{"compound": "AlGaP2", "space_group": "P-4m2", "system": "on the lattice of GaAlAs2", "method": "GGA-PBE", "average nearest-neighbour interatomic distance [angstrom]": 2.483, "avg. NN distance at the P site (4 neighbors) [angstrom]": 2.486}
{"compound": "Ti2TaNi2PdGe3", "space_group": "Amm2", "system": "+0.75% biaxial strain in the (001) plane", "method": "GGA-PBEsol", "a [angstrom]": 3.736, "unit cell dimension b [angstrom]": 10.81, "c [angstrom]": 6.382, "density [g/cm³]": 9.255, "average nearest-neighbour interatomic distance [angstrom]": 2.459, "minimum first-shell distance around Ta [angstrom]": 2.574}
{"compound": "AsS9Sb2Tl9", "space_group": "P3m1", "system": "+3% biaxial strain in the (11-20) plane", "method": "RPBE", "computed bandgap [eV]": 1.71}
{"compound": "Br2CsRb", "space_group": "R-3m", "method": "PBE+D3", "volume [Å3/atom]": 48.1}
{"compound": "AgNi2Sn", "space_group": "Pmm2", "system": "on the lattice of AgCu2Sn", "method": "GGA-PBEsol", "remark": "doubtful", "DOS near EF (about ±0.2 eV) [states/eV per atom]": 0.691}
{"compound": "O4SiTe", "space_group": "Cmmm", "system": "at 10 GPa", "method": "GGA-PBE", "remark": "doubtful: the gap is so narrow that the bands may be crossed or inverted", "computed lowest direct band-gap energy E_dir [eV]": 0.750}
{"compound": "Ba3ZrTi2O9", "space_group": "Amm2", "method": "LDA+U", "remark": "doubtful", "computed bandgap [eV]": 2.31}
{"compound": "Ba2P", "space_group": "R-3m", "method": "PBE+D3(BJ)", "E_form [eV/atom]": -0.84}
{"compound": "TaNb2W3", "space_group": "P2/m", "method": "r²SCAN", "volume [Å3/atom]": 16.8}
{"compound": "NbO5Ta", "space_group": "P21/m", "system": "-1.5% biaxial strain in the (001) plane", "method": "HSE06@PBE", "computed lowest direct band-gap energy E_dir [eV]": 4.006}
{"compound": "C2NbTa", "space_group": "P-6m2", "system": "+1.5% biaxial strain in the (0001) plane", "method": "WC", "DOS near EF (about ±0.2 eV) [states/eV per atom]": 0.854, "total energy per atom referenced to zero strain [meV/atom]": 9.135, "average in-plane normal stress (+ tensile, − compressive) [GPa]": 8.946}
{"compound": "fcc Ir", "space_group": "Fm-3m", "method": "GGA-PBEsol", "single-crystal elastic constant C44 [GPa]": 280.9, "ν (Hill average)": 0.241, "longitudinal wave speed cL in a polycrystal [km/s]": 5.591, "transverse acoustic velocity vT in polycrystalline form [km/s]": 3.264, "elastic-constant Debye temperature TD [K]": 446.8, "experiment": "C44 = 256 GPa (single crystal, 300 K), Poisson's ratio = 0.26 (fcc, 298 K, annealed), longitudinal speed of sound = 5.32 km/s (polycrystal), transverse speed of sound = 3.14 km/s (cubic, 0 K), Debye temperature = 420 K (calorimetric, fit of specific heat)"}
{"compound": "GeSi3", "space_group": "P-4m2", "system": "+2% biaxial strain in the (100) plane", "method": "GGA-PBE", "lowest Γ-point phonon frequency excluding acoustic modes (imaginary reported as negative) [cm^-1]": 128.0}
{"compound": "Mo4S3Te5", "space_group": "Cm", "system": "-2.25% uniaxial strain along [100], other dimensions held", "method": "rev-vdW-DF2", "computed bandgap [eV]": 0.17}
{"compound": "B2Ga2PSb3", "space_group": "R3m", "method": "GGA-PBEsol", "volume [Å3/atom]": 20.9}
{"compound": "Ru2B3", "space_group": "P63/mmc", "method": "LDA", "volume [Å3/atom]": 9.1, "experiment": "volume = 9.36 Å³/atom (diffraction)"}
{"compound": "In2PAs", "space_group": "P-4m2", "method": "GGA-PBE", "volume [Å3/atom]": 28.2}
{"compound": "BeCd2Se4Zn", "space_group": "Pm", "system": "+1.5% biaxial strain in the (100) plane", "method": "mBJ", "hole conductivity effective mass (directional harmonic mean) [mₑ]": 0.530}
{"compound": "Al4SeS3", "space_group": "P3m1", "method": "PET-OMAD-S+D3(BJ) (machine-learned potential)", "E_form [eV/atom]": -0.82}
{"compound": "Si5Sn7", "space_group": "P3m1", "system": "+2.4% uniaxial strain along [11-20], other dimensions held", "method": "GFN1-xTB (tight binding)", "total energy per atom referenced to zero strain [meV/atom]": 2.563, "uniaxial stress (tension positive) [GPa]": 1.327}
{"compound": "AlCu2GaO4", "space_group": "P-3m1", "system": "at 3 GPa", "method": "GGA-PBEsol", "volume [Å3/atom]": 10.3}
{"compound": "P2Ru3Ta3", "space_group": "Pm", "method": "PET-OMat-S (machine-learned potential)", "remark": "doubtful: it relaxed to a cell whose proportions differ from the given one's by over 8%", "volume [Å3/atom]": 15.5}
{"compound": "GeN4Si2", "space_group": "P1", "system": "+1% uniaxial strain along [010]", "method": "GGA-PBEsol", "volume [Å3/atom]": 11.2}
{"compound": "SnSiO4", "space_group": "C2", "method": "MACE-MPA-0 (machine-learned potential)", "volume [Å3/atom]": 18.6}